Compound, Symmetry, System, Theory, Result, observed
Ta4InC2As, "P-6m2, No. 187", "silicon substituting for arsenic (Si_As), 1 in 4", PET-OMAD-S (machine-learned potential), ΔE_sub 0.28 eV, -
CsCuC2, P42/mmc, "P substituting for C, 1 in 16", DD-RSH-CAM, calculated largest spacing between adjacent energy levels near the Fermi level 2.055 eV; calculated electronic gap between occupied and empty levels 1.942 eV; total spin magnetic moment of the cell 1 Bohr magnetons; maximum atom-resolved spin moment 0.308 Bohr magnetons, -
V5Al2(100), "C2/m, No. 12", 13.7 Å film, PBEsol, electronic DOS in a window of about ±0.2 eV centered on the Fermi energy 1.040 states/eV per atom, -
Ti5Mo5Ge3Si3, Cm, "Hf substituting for Ti (next to 2 Ge, 2 Mo, 3 Si and 4 Ti), 1 in 10", HSE06, ΔE_sub 0.22 eV, -
α-cristobalite GeO2, P41212, "Cu substituting for Ge, 1 in 8", r2SCAN, calculated largest spacing between adjacent energy levels near the Fermi level 2.709 eV; calculated electronic gap between occupied and empty levels 0.731 eV, "undoped GeO2 (rutile, P42/mnm): band gap = 4.68 eV (10 K, optical absorption)"
Zn7S6Se, "R3m, No. 160", "neutral sulfur-site vacancy (V_S) (site 4 of 6), 42-atom cell, from the pure elements", PBEsol, ΔE_f 3.74 eV, -
In3Ga2P2Sb3, "C2, No. 5", "neutral phosphorus-site vacancy (V_P), 30-atom cell, from the pure elements", r2SCAN, ΔE_f 2.78 eV, -
TiTaO4, -, "(010) film, about 11 Å thick (on the ordered crystal's own axes), with Se for the outermost O", HSE06, VBM depth below vacuum 5.85 eV, -